First-principles data

In the lab, NaSi3BO8 (P-1) shows a volume of 11.30 Å³/atom (diffraction). r2SCAN+rVV10 gives reedmergnerite (NaSi$_3$BO$_8$) a mean atomic volume of 11 Å³ per atom.